With SevenNet-l3i5 (machine-learned potential), we obtain for FeIr3 (Pm-3m) a formation energy of -0.01 eV/atom.
Calculations on Mg14ZnSb (P-6m2) with r2SCAN yield a formation energy of -0.03 eV/atom.
With PBEsol, we obtain for SiGe (Iba2) (+2.4% (001) biaxial strain) a density of states within about 0.2 eV of the Fermi level of 0.140 states/eV per atom, an energy relative to the unstrained cell of 10.67 meV/atom and a mean in-plane stress, positive in tension of 3.692 GPa.
With PBEsol, we obtain for PbBiSbTe4 (I-4m2) a volume of 34.4 Å³/atom.
Calculations on Sn2BiTaO6 (Pmm2) with HSE06@PBE yield a calculated smallest direct gap of 2.761 eV.
Calculations on ScAlPAs (Pmn21) with PBEsol yield a calculated band gap of 0.00 eV.
Calculations on Mg2CdZn2O5 (R3m) (uniaxial [0001] strain of -3%) with r2SCAN yield a lattice constant a of 3.308 Å, a lattice constant c of 39.58 Å, a density of 4.939 g/cm³, a mean distance to the nearest neighbour of 1.968 Å, a shortest distance from O to its first shell of neighbours of 1.935 Å and a longest distance from O to its first shell of neighbours of 2.197 Å.
With MS2, we obtain for a freestanding sheet of MoTe2 (biaxially strained in plane by -0.5%) (remark: doubtful) a mean electron effective mass of 0.54 m_e.
With LAK, we obtain for ZrNbFe4 (F-43m) a net magnetic moment of 1.30 μB/atom.
With LDA, we obtain for GeSb2S4 (I-4m2) a volume of 22.1 Å³/atom.
Calculations on InGaPAs (R3m) (-1% (0001) biaxial strain) with PET-OMat-S (machine-learned potential) (remark: without LO-TO splitting) yield a highest zone-center phonon frequency of 329 cm-1.
With MACE-MPA-0 (machine-learned potential), we obtain for MnFe4Pt2Ni3 (Pm) a bulk modulus of 182 GPa.
With PBEsol, we obtain for L12 MgAg3 (Pm-3m) (+0.5% biaxial strain in the (001) plane) a density of 8.474 g/cm³, a mean distance to the nearest neighbour of 2.884 Å, a shortest distance from Mg to its first shell of neighbours of 2.884 Å, a longest distance from Mg to its first shell of neighbours of 2.899 Å and a strain normal to the (001) plane of -0.560 %.
Calculations on MgPbPAs (R3m) with PBEsol yield a density of 5.076 g/cm³, a mean distance to the nearest neighbour of 2.582 Å, a lattice constant a of 4.306 Å, a lattice constant c of 20.63 Å and a mean distance from the Pb site to its 4 nearest neighbours of 2.696 Å.
With PBE, we obtain for Co3Ni3Cd2C2 (P4mm) a density of states within about 0.2 eV of the Fermi level of 0.778 states/eV per atom, a spin polarisation near the Fermi level of 12.05 % and a largest spin moment on one atom of 0.380 μB.
Calculations on La2YAl3O9 (P-3m1) (uniaxial [11-20] strain of +1.6%) with r²SCAN+D3(BJ)-ATM yield a calculated smallest direct gap of 3.879 eV.
Calculations on Pb4CCl4 (I4/mmm) with PET-OMAD-S (machine-learned potential) yield a formation energy of -0.26 eV/atom.
Calculations on RuNiGeSi (Pmn21) with revTPSS (remark: doubtful: it includes the strain energy of another functional's geometry) yield a formation energy of -0.51 eV/atom.
Experiment gives TlSe (I4/mcm) a volume of 28.02 Å³/atom (diffraction). With PBE, we obtain for tetragonal TlSe (I4/mcm) a volume of 30.5 Å³/atom.
As measured, unstrained GaP (F-43m) has a smallest direct gap of 2.74 eV (gap at the Γ point). Calculations on GaP (+4.5% shear, axes [110] and [001]) with GW (G0W0@PBE) yield a calculated smallest direct gap of 2.407 eV.
Calculations on La3Ni2B2N3 (I4/mmm) (-2.4% (001) biaxial strain) with r2SCAN yield a density of states within about 0.2 eV of the Fermi level of 0.441 states/eV per atom, an energy relative to the unstrained cell of 12.36 meV/atom and a mean in-plane stress, positive in tension of -5.380 GPa.
With PBEsol, we obtain for ZrTaC2 (Pmm2) (-0.75% (001) biaxial strain) a lattice constant a of 3.193 Å, a lattice constant b of 4.503 Å, a lattice constant c of 9.710 Å, a density of 10.57 g/cm³, a mean distance to the nearest neighbour of 2.241 Å and a shortest distance from C to its first shell of neighbours of 2.225 Å.
With LDA, we obtain for Zn3S2Se (Cc) (uniaxial [100] strain of -0.8%) an energy relative to the unstrained cell of 0.457 meV/atom and a uniaxial stress, positive in tension of -0.782 GPa.
With PET-OMat-S (machine-learned potential), we obtain for SbTe4 (P4/mcc) (-1.5% (001) biaxial strain) an energy relative to the unstrained cell of 4.498 meV/atom and a mean in-plane stress, positive in tension of -1.407 GPa.
With PET-OMat-S (machine-learned potential), we obtain for HfNb7N8 (P2/m) a volume of 11.2 Å³/atom.
Calculations on MgZnO2 (Pmma) with PBE+D3(BJ) yield a longest distance from O to its first shell of neighbours of 2.159 Å.
Calculations on TiTa2Al9 (Fmmm) (+1.5% (001) biaxial strain) with PBEsol yield a calculated band gap of 0.00 eV.
Calculations on Sc3BSn (Pm-3m) (keeping the Sc3BPb lattice) with PBE yield a calculated band gap of 0.00 eV.
With PBE+U, we obtain for MgGdSn (Pnma) a volume of 26.1 Å³/atom.
Calculations on Ga4Te3Se (P3m1) (+2.25% (0001) biaxial strain) with PBE+D3(BJ) yield a lattice constant a of 4.097 Å, a lattice constant c of 16.23 Å, a density of 5.214 g/cm³, a mean distance to the nearest neighbour of 2.556 Å, a shortest distance from Te to its first shell of neighbours of 2.683 Å and a longest distance from Te to its first shell of neighbours of 2.687 Å.
With r2SCAN, we obtain for MgGe3Zn2O6 (P3m1) a mean electron effective mass of 0.43 m_e.
Calculations on a freestanding sheet of MoSe2 (biaxially strained in plane by +1%) with r²SCAN+rVV10 yield an ionization energy of 5.59 eV.